MACE-MPA-0 (machine-learned potential) run on Ga2AlN3 [P63mc] finished: cell volume per atom = 11 A^3/atom
GW (G0W0@PBEsol) run on InAlN2 [P3m1], +0.5% isotropic strain within the (0001) plane finished: calculated bandgap energy = 1.9 eV; vs measured: Al0.5In0.5N (alloy, wurtzite, P63mc): optical gap = 2.56 eV (film, sputtered on sapphire, degenerate n-type 10^20-10^21 cm-3, Burstein-Moss shifted)
GW (G0W0@PBE) run on MoSSe [P63mc] (remark: doubtful: the k-points may have missed a band edge, or a crossing of bands) finished: calculated bandgap energy = 1.1 eV; vs measured: MoSSe (P3m1): band gap = 1.96 eV (film, 1 layer, 13 K, scanning tunnelling spectroscopy)
GFN1-xTB (tight binding) run on Ga3AlO6 [Cm], -1% isotropic strain within the (001) plane finished: elastic strain energy = 1.789 meV/atom, average in-plane stress (σxx + σyy)/2 (tensile > 0) = -2.632 GPa
PBEsol run on Ga2Al2GeO8 [C2/m], +1% uniaxial strain along [010] finished: maximum first-shell Ge–neighbour separation r_max = 1.953 angstrom, strain averaged over the two transverse directions = -0.294 %
MS2 run on InAl7N8 [P3m1] finished: harmonic mean of the directional hole effective masses = 0.812 m0
PBEsol run on SnGe3 [R3m] finished: cell volume per atom = 26 A^3/atom
PET-OMAD-S (machine-learned potential) run on HfTa5C6 [P-3m1] finished: K0 = 294 GPa
PBEsol run on RuIrPtNi [Pmmm] finished: crystal density = 17.08 g/cm^3, average nearest-neighbor distance = 2.652 angstrom, a = 3.741 angstrom, cell parameter along the b axis = 3.759 angstrom, c lattice constant = 3.782 angstrom, mean distance between the iridium site and the 12 closest atoms = 2.659 angstrom
PET-OMAD-S+D3(BJ) (machine-learned potential) run on Sn2S3Se [Pm] finished: cell volume per atom = 22 A^3/atom
HSE06@PBE run on Ga2AlSb3 [C2221] finished: calculated bandgap energy = 1.1 eV
AM05 run on L10 iron platinum [P4/mmm] finished: magnetic moment per atom = 1.6 μ_B/atom; vs measured: net moment = 1.7 μB/atom
LDA run on LiAg7 [Fm-3m] (remark: doubtful: the k-mesh, or the interpolation on it, may be too coarse) finished: density of states N(E) averaged over approximately EF ± 0.2 eV = 0.291 states/eV per atom
PBE run on wurtzite indium antimonide, ε = +3.6% along [11-20], all other strain components zero finished: minimum optical phonon frequency ω_min at the Γ point (imaginary modes negative) = 30.49 cm⁻¹
r2SCAN run on NaLaZr2O6 [Pmma], +1.2% isotropic strain within the (010) plane finished: cell volume per atom = 14 A^3/atom
PBE+U run on Pb2ZnV2O8 [Cmce] finished: magnetic moment per atom = 0.0 μ_B/atom